First-principles data

Compound & Symmetry & System & Theory & Volume [Å^3/atom] & experiment \\
\hline
Sn0.619Zr0.381O2 & P42/mnm & random alloy & r²SCAN & 12.4 & - \\
Sr3In2P4 & Pnnm, orthorhombic & - & r2SCAN+rVV10 & 26.6 & - \\
WO3 & Pbcm, orthorhombic & - & r²SCAN & 14.0 & WO3 (P21/c): volume = 13.24 Å³/atom (diffraction) \\
Pd0.492Au0.508 & Fm-3m, cubic & chemically disordered alloy & r²SCAN & 16.2 & - \\